{"formula": "C54 titanium disilicide", "xc": "GGA-PBEsol", "mean atomic volume [Å³ per atom]": 13.8, "measured": "volume = 14.14 Å³/atom (diffraction)"}
{"formula": "HfSi2N4", "sg": "I-42d", "xc": "GGA-PBEsol", "mean atomic volume [Å³ per atom]": 10.3}
{"formula": "Ge2CSi3N8", "sg": "Pm", "xc": "LDA", "mean atomic volume [Å³ per atom]": 10.0}
{"formula": "rhombohedral Be₃ZnSSe₃", "sg": "R3m", "xc": "RPBE", "mean atomic volume [Å³ per atom]": 18.4}
{"formula": "3R-tungsten disulphide", "xc": "rev-vdW-DF2", "mean atomic volume [Å³ per atom]": 18.1, "measured": "volume = 17.74 Å³/atom (diffraction)"}
{"formula": "hexagonal Cs₃OCl", "sg": "P6₃/mmc", "xc": "SevenNet-l3i5 (machine-learned potential)", "mean atomic volume [Å³ per atom]": 38.4, "measured": "Cs3OCl (Pnma): volume = 34.30 Å³/atom (diffraction)"}
{"formula": "cubic Te (tellurium)", "sg": "Pm-3m", "xc": "SevenNet-0 (machine-learned potential)", "mean atomic volume [Å³ per atom]": 32.7, "measured": "Te (P3121): volume = 33.99 Å³/atom (diffraction)"}
{"formula": "Sr4Al2TaNbO12", "sg": "I4/mmm", "xc": "SevenNet-0 (machine-learned potential)", "mean atomic volume [Å³ per atom]": 12.4}
{"formula": "θ-aluminum oxide", "sg": "C2/m", "xc": "GGA-PBE", "mean atomic volume [Å³ per atom]": 9.7, "measured": "volume = 9.37 Å³/atom (diffraction)"}
{"formula": "cubic Cr₆Cu₂CN", "sg": "Fm-3m", "xc": "r²SCAN", "mean atomic volume [Å³ per atom]": 10.8}
{"formula": "luzonite-type In₀.₂₅Ga₀.₇₅P", "sg": "P-43m", "xc": "GFN1-xTB (tight binding)", "mean atomic volume [Å³ per atom]": 23.1}
{"formula": "AlCu", "sg": "R-3m", "xc": "GGA-PBEsol", "mean atomic volume [Å³ per atom]": 13.3, "measured": "AlCu (C2/m): volume = 14.03 Å³/atom (diffraction)"}
{"formula": "orthorhombic platinum silicide", "xc": "GGA-PBEsol", "mean atomic volume [Å³ per atom]": 14.9, "measured": "volume = 14.95 Å³/atom (diffraction)"}
{"formula": "cubic VCoSi", "sg": "F-43m", "xc": "PET-OMat-S (machine-learned potential)", "mean atomic volume [Å³ per atom]": 13.3, "measured": "VCoSi (Pnma): volume = 12.23 Å³/atom (293 K, diffraction)"}
{"formula": "monoclinic ordered Si₁.₅Ge₁.₅N₄", "sg": "C2", "xc": "PET-OMat-S+D3(BJ) (machine-learned potential)", "mean atomic volume [Å³ per atom]": 10.5}
{"formula": "monoclinic ordered Zr₀.₅Ti₀.₅Se₂", "sg": "P2/m", "xc": "PBE+D3(BJ)", "mean atomic volume [Å³ per atom]": 22.4, "measured": "volume = 23.13 Å³/atom (diffraction)"}
{"formula": "rhombohedral ordered Mg₀.₈Cd₀.₂S", "sg": "R3m", "xc": "GGA-PBE", "mean atomic volume [Å³ per atom]": 23.6}
{"formula": "tetragonal ordered SrSe₀.₅S₀.₅", "sg": "P4/mmm", "xc": "r²SCAN", "mean atomic volume [Å³ per atom]": 29.3}
{"formula": "orthorhombic Ag₂NiSn", "sg": "Pmn2₁", "xc": "PET-OMat-S (machine-learned potential)", "mean atomic volume [Å³ per atom]": 17.0}
{"formula": "CuPt-ordered In2PAs", "sg": "R3m", "xc": "GGA-PBE", "mean atomic volume [Å³ per atom]": 27.8}
{"formula": "cubic Si₃C₅", "sg": "P-43m", "xc": "PET-OMat-S (machine-learned potential)", "mean atomic volume [Å³ per atom]": 9.3}
{"formula": "monoclinic ordered CdSe₀.₅S₀.₂₅Te₀.₂₅", "sg": "Pm", "xc": "r²SCAN", "mean atomic volume [Å³ per atom]": 29.5}
{"formula": "LuSi2", "sg": "P6/mmm", "xc": "GGA-PBE", "mean atomic volume [Å³ per atom]": 18.2, "measured": "volume = 16.31 Å³/atom (diffraction)"}
{"formula": "rhombohedral Sb₂SeTe₂", "sg": "R3m", "xc": "PBE+D3(BJ)", "mean atomic volume [Å³ per atom]": 29.4, "measured": "Sb2SeTe2 (R-3m): volume = 30.32 Å³/atom (302 K, diffraction)"}